MnCo2Al [Fm-3m], +1.2% biaxial strain in the (111) plane by PBEsol+SOC → net magnetization 1.0 Bohr magnetons per atom [experiment: unstrained MnCo2Al (Fm-3m): saturation moment per atom 1.002 μB (polycrystal, 4.2 K, magnetisation at 70 kOe)]
LaNiRuSi2 [I-4m2] by HSE06 → single-crystal elastic constant C33 151.3 GPa, single-crystal elastic constant C44 109.5 GPa, Poisson's ratio (Voigt–Reuss–Hill average) 0.218, longitudinal sound velocity vl (polycrystalline) 6.001 km s⁻¹, speed of sound (shear waves, polycrystal) 3.603 km s⁻¹, θD from the mean sound velocity 462.8 K
BaPt4Cd [F-43m, #216], +1% biaxial strain in the (001) plane by r2SCAN → V/N 20 A^3/atom
NaAg3ZrTe4 [P-43m, #215] by PBEsol → single-crystal elastic constant C44 3.15 GPa, Poisson's ratio (Voigt–Reuss–Hill average) 0.419, longitudinal sound velocity vl (polycrystalline) 2.681 km s⁻¹, speed of sound (shear waves, polycrystal) 1.000 km s⁻¹, θD from the mean sound velocity 107.2 K
Ca4ZnSe5 [I-4m2] by PBEsol (remark: without LO-TO splitting) → top zone-centre optical mode 272 1/cm
Hf2IClBr4 [Pm, #6] by LDA → electronic DOS in a window of about ±0.2 eV centered on the Fermi energy 0.465 states/eV per atom
Sr2AuSb [Amm2, #38] by r2SCAN → E_form -1.0 eV/atom
SrLuZn2Ga2 [P-3m1, #164] by TM (remark: doubtful: it includes the strain energy of another functional's geometry) → E_form -0.5 eV/atom
L12 Ni3Co by HSE06 → electronic DOS in a window of about ±0.2 eV centered on the Fermi energy 0.750 states/eV per atom, DOS spin polarization near EF -75.62 %, largest single-site spin moment (m_max) 2.135 Bohr magnetons [experiment: Ni3Co (alloy, Fm-3m): ordered moment 1.9 μB (for Co, neutron diffuse scattering)]
H2Br3 [Fdd2] by rVV10 → V/N 23 A^3/atom
KZrPO5 [C2/c, #15], on the lattice of AgZrPO5 by RS-DDH → calculated energy band gap 7.0 eV
ZnB2O4 [C2/c, #15] by HISS (remark: without LO-TO splitting) → top zone-centre optical mode 1194 1/cm
Zr5Te [Cmmm, #65], at 8 GPa by HISS → V/N 21 A^3/atom
MoTaW4 [Cmmm, #65] by MS-B86bl → V/N 16 A^3/atom
Cd4PbS5 [R3m, #160] by PET-OMat-S (machine-learned potential) → E_form -0.6 eV/atom
In4PN2Sb [P-4m2, #115] by HSE06 → wavenumber of the lowest-lying optical phonon at the Brillouin zone centre (negative if imaginary) 38.00 1/cm